Calculated properties

[DFT (r2SCAN)] Zr2Ni2H5 (#38): mean atomic volume = 9 Å^3/atom
[DFT (r2SCAN)] GaN (gallium(III) nitride) (#194): mean atomic volume = 11 Å^3/atom; vs experimental value: GaN (P63mc): volume 11.52 Å³/atom (diffraction)
[DFT (r2SCAN)] Co6GaB2 (#71): mean atomic volume = 10 Å^3/atom
[DFT (r2SCAN)] Ti2ReGa5 (#123): mean atomic volume = 15 Å^3/atom
[r2SCAN+rVV10] PbSn3O8 (#10): mean atomic volume = 12 Å^3/atom
[r2SCAN+rVV10] Ti3Nb2WO14 (#12): mean atomic volume = 12 Å^3/atom
[r2SCAN+rVV10] 2H-WTe2 (P63/mmc): mean atomic volume = 26 Å^3/atom
[DFT (r2SCAN)] Rb4Si11O24 (#81): mean atomic volume = 17 Å^3/atom
[DFT (PBEsol)] Ni(NO3)2 (nickel dinitrate) (#2): mean atomic volume = 13 Å^3/atom; vs experimental value: Ni(NO3)2 (Pa-3): volume 10.85 Å³/atom (diffraction)
[HSE06+D3] BaSrCuScO3Te (#129): mean atomic volume = 17 Å^3/atom
[DFT (r2SCAN)] YRu4Ge2 (#136): mean atomic volume = 16 Å^3/atom
[DFT (r2SCAN)] BaBAsO5 (P3121): mean atomic volume = 14 Å^3/atom; vs experimental value: BaBAsO5 (P31): volume 13.54 Å³/atom (diffraction)